Compound; Space group; System; Theory; Remark; Result; experiment
tetragonal gallium aluminum arsenide (Ga2AlAs3); I-4m2, no. 119; Ge_Ga, under -1.2% of biaxial strain in the (001) plane, 1 in 10; DFT-PBEsol; -; "unit cell dimension a 3.963 angstrom; c lattice constant 17.44 angstrom; ⟨dNN⟩ (dopant site, 4-fold coordination) 2.490 angstrom; relative variation of the volume per atom 0.789 %"; -
rhombohedral Ga7N4P3; R3m, no. 160; -; DFT-r2SCAN; -; "unit cell dimension a 3.469 angstrom; c lattice constant 60.02 angstrom"; -
trigonal Sr3Ga3Ge2NbO14; P321, no. 150; -; DFT-HSE06; -; "unit cell dimension a 8.409 angstrom; c lattice constant 5.118 angstrom"; -
tetragonal Sr-Rh-Sn compound SrRh2Sn2; I4/mmm, no. 139; -; DFT-r2SCAN; -; "unit cell dimension a 4.439 angstrom; c lattice constant 11.51 angstrom; calculated density 7.774 g/cm^3; average nearest-neighbour interatomic distance 2.778 angstrom; min. internuclear distance 2.600 angstrom"; -
tetragonal indium gallium aluminum phosphide (InGaAl2P4); I-42m, no. 121; -; DFT-HSE06; -; "unit cell dimension a 5.584 angstrom; c lattice constant 11.10 angstrom; calculated density 3.476 g/cm^3; average nearest-neighbour interatomic distance 2.391 angstrom; min. internuclear distance 2.367 angstrom"; -
Ca5Sb3; P63/mcm; -; DFT-r2SCAN; -; "unit cell dimension a 9.056 angstrom; c lattice constant 6.985 angstrom"; a = 9.031, c = 7.025 Å (diffraction)
orthorhombic Rh-Cu compound Rh5Cu2; Immm, no. 71; -; DFT-r2SCAN; -; "unit cell dimension a 2.685 angstrom; unit cell dimension b 3.726 angstrom; c lattice constant 18.46 angstrom; calculated density 11.54 g/cm^3; average nearest-neighbour interatomic distance 2.626 angstrom; average distance from Rh to its 12 nearest neighbors 2.654 angstrom"; -
tetragonal ZrRb2ClBr5; I4mm, no. 107; -; DFT-r2SCAN; -; "unit cell dimension a 7.601 angstrom; c lattice constant 10.58 angstrom"; -
monoclinic zinc titanium niobium oxide (ZnTiNb2O8); P2, no. 3; -; DFT-r2SCAN; -; "unit cell dimension a 4.696 angstrom; unit cell dimension b 5.688 angstrom; c lattice constant 4.960 angstrom"; -
tetragonal palladium(II) selenide (PdSe); P4_2/m, no. 84; Ge_Se, 1 in 16; DFT-r2SCAN; -; "unit cell dimension a 6.741 angstrom; c lattice constant 7.039 angstrom; ⟨dNN⟩ (dopant site, 4-fold coordination) 2.454 angstrom; relative variation of the volume per atom -0.342 %"; -
stannite copper manganese tin selenide; I-42m, no. 121; Pb_Sn, 1 in 4; DFT-r2SCAN; -; "unit cell dimension a 5.773 angstrom; c lattice constant 11.46 angstrom; ⟨dNN⟩ (dopant site, 4-fold coordination) 2.748 angstrom; relative variation of the volume per atom 0.758 %"; -
tetragonal Rh-Ag-Zn compound RhAg3Zn4; P4/mmm, no. 123; -; DFT-r2SCAN; -; "unit cell dimension a 3.066 angstrom; c lattice constant 12.70 angstrom"; -
monoclinic PtVSe3Te; Pm, no. 6; -; r²SCAN+D3(BJ); -; "unit cell dimension a 5.998 angstrom; unit cell dimension b 3.679 angstrom; c lattice constant 6.047 angstrom; calculated density 7.605 g/cm^3; average nearest-neighbour interatomic distance 2.482 angstrom; ∠(a, c) of the conventional cell 92.47 deg"; -
tetragonal Ga2BAs3; I-4m2, no. 119; -; DFT-r2SCAN; -; "unit cell dimension a 3.774 angstrom; c lattice constant 16.44 angstrom"; -
orthorhombic Sr-Pt-Ag-Ga compound SrPtAgGa2; Cmme, no. 67; Cd_Ag, 1 in 6; DFT-r2SCAN; -; "unit cell dimension a 6.287 angstrom; unit cell dimension b 6.301 angstrom; c lattice constant 10.55 angstrom; ⟨dNN⟩ (dopant site, 4-fold coordination) 2.741 angstrom; relative variation of the volume per atom 0.633 %"; -
NiAs-type aluminium phosphide; P6_3/mmc, no. 194; B_Al, 1 in 18; DFT-r2SCAN; -; "unit cell dimension a 3.602 angstrom; c lattice constant 5.716 angstrom; ⟨dNN⟩ (dopant site, 6-fold coordination) 2.361 angstrom; relative variation of the volume per atom 0.506 %"; -
orthorhombic Sc-Hf-Ag compound ScHfAg; Pnma, no. 62; -; DFT-r2SCAN; -; "unit cell dimension a 6.390 angstrom; unit cell dimension b 3.191 angstrom; c lattice constant 12.26 angstrom; calculated density 8.804 g/cm^3; average nearest-neighbour interatomic distance 2.986 angstrom; min. internuclear distance 2.967 angstrom"; -
tetragonal lanthanum iridium tin antimonide (LaIr2SnSb); P4/nmm, no. 129; -; DFT-r2SCAN; -; "unit cell dimension a 4.432 angstrom; c lattice constant 11.04 angstrom; calculated density 11.70 g/cm^3; average nearest-neighbour interatomic distance 2.764 angstrom; min. internuclear distance 2.556 angstrom"; -
monoclinic niobium vanadium antimonide (NbVSb4); Cm, no. 8; -; DFT-r2SCAN; -; "unit cell dimension a 10.16 angstrom; unit cell dimension b 3.645 angstrom; c lattice constant 8.240 angstrom"; -
monoclinic thallium zirconium sulfide (Tl2ZrS3); P2_1/m, no. 11; -; r²SCAN+rVV10; -; "unit cell dimension a 7.897 angstrom; unit cell dimension b 3.772 angstrom; c lattice constant 10.27 angstrom"; a = 7.916, b = 3.765, c = 10.275 Å (on the paper's own axes)
hexagonal Ti-Rh compound TiRh3; P6_3/mmc, no. 194; -; DFT-r2SCAN; -; "unit cell dimension a 5.461 angstrom; c lattice constant 4.333 angstrom"; -
ε-molybdenum(VI) oxide; -; P_Mo, 12.5% P; r²SCAN+rVV10; -; "unit cell dimension a 3.883 angstrom; unit cell dimension b 3.613 angstrom; c lattice constant 7.518 angstrom; ⟨dNN⟩ (dopant site, 4-fold coordination) 1.551 angstrom; relative variation of the volume per atom 3.774 %"; -
Al4Hf2ZrC6; R3m; -; DFT-r2SCAN; -; "unit cell dimension a 3.322 angstrom; c lattice constant 48.95 angstrom"; -
sphalerite zinc telluride; -; P_Zn, 1 in 16; DFT-r2SCAN; -; "unit cell dimension a 6.138 angstrom; relative variation of the volume per atom 1.218 %"; -
CrB-type VB; Cmcm; -; DFT-r2SCAN; -; "unit cell dimension a 3.031 angstrom; unit cell dimension b 8.004 angstrom; c lattice constant 2.957 angstrom; calculated density 5.718 g/cm^3; average nearest-neighbour interatomic distance 2.005 angstrom; min. internuclear distance 1.787 angstrom"; a = 3.06, b = 8.048, c = 2.972 Å (on the paper's own axes), density 5.6 g/cm³ (specific gravity)
DyVO4; I41/amd; -; DFT-PBEsol; -; "unit cell dimension a 7.121 angstrom; c lattice constant 6.229 angstrom; calculated density 5.835 g/cm^3; average nearest-neighbour interatomic distance 1.806 angstrom; min. internuclear distance 1.708 angstrom"; a = 7.12, c = 6.29 Å (powder XRD)
monoclinic Al2Ge2O7; P2_1/m, no. 11; Sb_Ge (site 1 of 2), 1 in 8; DFT-HSE06; -; "unit cell dimension a 4.924 angstrom; unit cell dimension b 6.877 angstrom; c lattice constant 7.682 angstrom; ⟨dNN⟩ (dopant site, 4-fold coordination) 1.989 angstrom; relative variation of the volume per atom 1.496 %"; -
orthorhombic Cr-Mn-Rh compound Cr5MnRh6; Cmmm, no. 65; substitutional vanadium on the Cr site (site 3 of 3), 1 in 15; DFT-PBEsol; "not the ground state; doubtful"; "unit cell dimension a 3.730 angstrom; unit cell dimension b 11.28 angstrom; c lattice constant 7.225 angstrom; ⟨dNN⟩ (dopant site, 12-fold coordination) 2.635 angstrom; relative variation of the volume per atom 0.194 %"; -
triclinic BiSrAsO5; P-1, no. 2; -; DFT-HSE06; -; "unit cell dimension a 5.917 angstrom; unit cell dimension b 7.120 angstrom; c lattice constant 7.146 angstrom"; -
cubic strontium titanium ruthenium oxide (Sr2TiRuO6); Fm-3m, no. 225; -; DFT-r2SCAN; -; "unit cell dimension a 7.831 angstrom; calculated density 5.811 g/cm^3; average nearest-neighbour interatomic distance 2.113 angstrom; average distance from Sr to its 12 nearest neighbors 2.769 angstrom"; -
hexagonal Sr-Au-Ag compound SrAuAg; P-6m2, no. 187; -; DFT-r2SCAN; -; "unit cell dimension a 4.762 angstrom; c lattice constant 3.951 angstrom; calculated density 8.398 g/cm^3; average nearest-neighbour interatomic distance 2.962 angstrom; min. internuclear distance 2.749 angstrom"; -
Mg2C; Fm-3m; Pd substituting for Mg, 3.85% Pd; DFT-r2SCAN; -; "unit cell dimension a 5.424 angstrom; ⟨dNN⟩ (dopant site, 4-fold coordination) 2.466 angstrom; relative variation of the volume per atom 0.110 %"; -